crystal & symmetry & system & functional & remark & highest phonon wavenumber at q = 0 (without LO–TO splitting) [cm-1] & experiment \\
\hline
tin disulfide (SnS2) & Pna2_1, no. 33 & - & PBEsol & without LO-TO splitting & 360 & SnS2 (P-3m1): highest zone-centre phonon = 339 cm⁻¹ (single crystal, room-temperature far-infrared reflectivity) \\
β-gallium selenide & P6_3/mmc, no. 194 & uniaxial strain ∥ [1-100]: +1.5% & rVV10 & without LO-TO splitting & 286 & unstrained GaSe (hexagonal layered (beta), P63/mmc): highest zone-centre phonon = 306.4 cm⁻¹ (single crystal, Raman scattering) \\
ordered CGe3.5Si1.5 & P3m1, no. 156 & - & PBEsol & without LO-TO splitting & 620 & - \\
Nb-Zn-Ga compound NbZn2Ga & P4/mmm, no. 123 & - & r²SCAN & without LO-TO splitting & 252 & - \\
ordered Rb0.8Na0.2H & R-3m, no. 166 & - & PBEsol & without LO-TO splitting & 773 & - \\
Ru-Ag-Zn compound RuAgZn2 & P4/mmm, no. 123 & - & LDA & without LO-TO splitting & 259 & - \\
vanadium carbide (VC) & Cmcm, no. 63 & - & PET-OMat-S (machine-learned potential) & without LO-TO splitting & 582 & - \\
Rb2Li2ZnCdSe4 & C222, no. 21 & at the lattice parameters of Rb2Li2MgZnSe4 & r2SCAN+D3(BJ)-ATM & without LO-TO splitting & 383 & - \\
Cu2HgSiSe4 & I-42m, no. 121 & (001) plane strained biaxially by -4.5%, remaining dimensions unchanged & HSE06 & without LO-TO splitting & 473 & - \\
Au3Cu & I4/mmm & +2.4% biaxial strain in the (100) plane, other dimensions held & PET-OMAD-S (machine-learned potential) & without LO-TO splitting & 141 & - \\
Pb3SnSeTe3 & P4/mmm & +3% biaxial strain in the (001) plane, other dimensions held & optB88-vdW & without LO-TO splitting & 114 & - \\
Li-Cu-Sn compound Li2CuSn & F-43m, no. 216 & - & PBEsol & without LO-TO splitting & 394 & - \\
perovskite KMgF3 & Pm-3m & +2.25% shear strain between [001] and [110] & r²SCAN & without LO-TO splitting & 488 & unstrained KMgF3 (cubic perovskite, Pm-3m): highest zone-centre phonon = 498 cm⁻¹ (highest of three infrared-active f1u modes, infrared absorption) \\
NaIH6 & R-3m, no. 166 & - & HSE06 & without LO-TO splitting & 1663 & - \\
KNa2InCl6 (potassium sodium indium chloride) & R-3, no. 148 & - & PBEsol & without LO-TO splitting & 269 & - \\
ordered AgBr0.5Cl0.5 & Cmmm, no. 65 & - & AM05 & without LO-TO splitting & 197 & - \\